With SevenNet-l3i5 (machine-learned potential), we obtain for w-boron nitride [P6₃mc, hexagonal] (remark: without LO-TO splitting) a highest zone-center phonon of 1203 cm⁻¹. When BN (hexagonal, AA' stacking, P63/mmc) is measured, the highest zone-centre phonon is 1366 cm⁻¹ (Raman spectroscopy).
Calculations on tritin tetranitride [I4̄3d, cubic] with PBE (remark: doubtful: it includes the strain energy of another functional's geometry) yield a formation energy of 0.46 eV per atom.
Calculations on Pt2Si [P63/mmc] with r²SCAN yield a density of states within about 0.2 eV of the Fermi level of 0.385 states/eV per atom.
With PBEsol, we obtain for Te2MoO9 [P-3m1] (at 3 GPa) a volume of 13.3 Å³ per atom.